ordered ZrBr2.5Cl1.5 (P1); PET-MAD-S 1.6+D3(BJ) (machine-learned potential); V/N: 31 Å³/atom
IrRu2NiGe2 (P-4m2), (001) surface plane, 18.7 Å film; DFT-PBE; mean density of states in a window of roughly ±0.2 eV centred on EF: 1.425 states/eV per atom
corundum-type In2O3, Pb_In defect, 1 in 12; TPSS (remark: doubtful: it includes the strain energy of another functional's geometry); substitution energy: 1.9 eV
rock-salt HfC (Fm-3m), S_C defect, 1 in 27; r2SCAN+D3(BJ); substitution energy: -1.0 eV
Hg2ZnTe3 (Imm2); DFT-PBE; enthalpy of formation: -0.3 eV/atom
TiSnS4 (Cm), sheet, 2 layers; DFT (LDA); vacuum work function: 6.5 eV
NiO, (001) film, about 8 Å thick; DFT-PBE (remark: not the ground state); calculated bandgap energy: 0.0 eV
TaSiC2 (R3m), (11-20) surface plane, 6.4 Å film; DFT-r2SCAN; average nearest-neighbor distance: 1.884 Å; slab thickness between the outermost nuclei: 4.866 Å; minimum interatomic distance: 1.788 Å
β-Ge3N4 (P6_3/m), (0001) surface plane, 7.8 Å film; PBE0@PBE; ionization potential (IP): 7.2 eV
SnGeSeTe (Pmc21), sheet, 2 layers; rev-vdW-DF2; average nearest-neighbor distance: 2.716 Å; vertical height h between the lowest and highest atoms: 8.619 Å; mean layer spacing: 5.682 Å
AlSb (I-4m2); DFT (LDA); mean density of states in a window of roughly ±0.2 eV centred on EF: 0.399 states/eV per atom; average Fermi velocity: 11.37 10⁵ m/s
ordered In0.5Ga0.25Al0.25Sb (P-4m2), Sn_Sb defect (next to 2 Al and 2 In), 6.25% Sn; DFT-PBE; calculated energy gap between occupied and unoccupied states: 0.000 eV
ordered TaAs1.5P0.5 (Cm), (010) surface plane, 5.0 Å film; DFT-PBEsol; surface energy per unit area: 1.9 J/m2
ordered W0.5Mo0.5Se2 (C2/m), sheet, 2 layers; PBE+D3(BJ); E_vac − E_CBM: 3.8 eV
3C-SiC (F-43m), neutral F interstitial, 54-atom cell; DFT-PBE (remark: doubtful: the moment doesn't fit the electron count, so bands are partly filled on this k-mesh); cell spin magnetic moment: 0.778 Bohr magnetons; largest single-site spin moment (m_max): 0.024 Bohr magnetons
ordered In0.25Al0.75As0.25P0.25Sb0.5 (Cm); DFT-PBEsol; ρ_calc: 4.285 g/cm³; average nearest-neighbor distance: 2.493 Å; unit-cell edge length a: 13.98 Å; lattice parameter b: 4.213 Å; c lattice constant: 7.279 Å; lattice parameter β (conventional cell): 99.85 °
SiGeC2 (Cm); DFT (LDA); V/N: 11 Å³/atom
Ca2CrWO8 (I-4m2); PBEsol+U; electron band mass: 2.08 m0
ordered MoSe0.25Te1.75 (Pm), Al_Mo defect (site 2 of 4), 25% Al; rev-vdW-DF2; calculated energy gap between occupied and unoccupied states: 0.000 eV
LiPd2Sb (Fm-3m), neutral Li-on-Sb antisite, 32-atom cell; DFT-r2SCAN; mean density of states in a window of roughly ±0.4 eV centred on EF: 0.390 states/eV per atom
ordered Hf0.25Zr0.5Ti0.25O2 (Pm), Cu_Ti defect, 1 in 4; DFT-r2SCAN; cell spin magnetic moment: 1 Bohr magnetons; largest single-site spin moment (m_max): 0.729 Bohr magnetons
TaWMoN3 (P3m1), neutral V_N defect (next to 3 Ta and 3 W), 24-atom cell; DFT-PBE; mean density of states in a window of roughly ±0.4 eV centred on EF: 0.423 states/eV per atom
ordered Sn0.5Ge0.5S2 (I-4); PBE+D3(BJ); electron band mass: 0.36 m0
Ti2CO6 (C222); DFT-PBE (remark: doubtful); hole effective mass mh* harmonically averaged over directions: 2.084 m0
Ag8SnSe6 (Pmn2_1), Co_Ag defect (site 3 of 5), 1 in 16; PBE0 (remark: doubtful: the moment doesn't fit the electron count, so bands are partly filled on this k-mesh); calculated widest DOS gap near the Fermi level EF: 0.701 eV; calculated energy gap between occupied and unoccupied states: 0.000 eV; cell spin magnetic moment: 2.5 Bohr magnetons; largest single-site spin moment (m_max): 2.343 Bohr magnetons [measured: undoped Ag8SnSe6 (β', Pmn21): optical gap 0.83 eV (295 K, absorption edge)]
AlGa3PSb3 (Pm); DFT-PBEsol (remark: doubtful); θD from elastic constants: 280.0 K
LaRh2B2C (I4/mmm); DFT-PBEsol; unit-cell edge length a: 3.852 Å; c lattice constant: 10.27 Å; ρ_calc: 8.245 g/cm³; average nearest-neighbor distance: 1.939 Å; minimum interatomic distance: 1.503 Å [measured: a = 3.896, c = 10.247 Å (polycrystal, powder X-ray diffraction)]
ordered InSe0.75S0.25 (P3m1), Cd_In defect (site 1 of 4), 1 in 16; PBE+D3(BJ) (remark: doubtful); cell spin magnetic moment: 0.204 Bohr magnetons; largest single-site spin moment (m_max): 0.016 Bohr magnetons
tetradymite-type Sb2SeTe2, sheet, 1 layer; DFT (LDA); ionization potential (IP): 5.2 eV
ordered Ge0.5Si2.5C (Pmm2), neutral V_Si defect (site 5 of 5), 32-atom cell; DFT-PBE; mean radial shift ⟨Δr⟩ of the defect's first neighbours (negative if inward): 0.326 Å; largest displacement magnitude among host-lattice atoms: 0.345 Å
rock-salt AgCl (Fm-3m), Cd substituting for Ag, 1 in 16; PBEsol+D3(BJ); calculated widest DOS gap near the Fermi level EF: 0.750 eV; calculated energy gap between occupied and unoccupied states: 0.000 eV [measured: undoped AgCl (Fm-3m): band gap 3.2 eV (indirect)]
wurtzite AlN, Si_N defect, 1 in 18; DFT-PBEsol (remark: doubtful: it includes the strain energy of another functional's geometry); substitution energy: 8.3 eV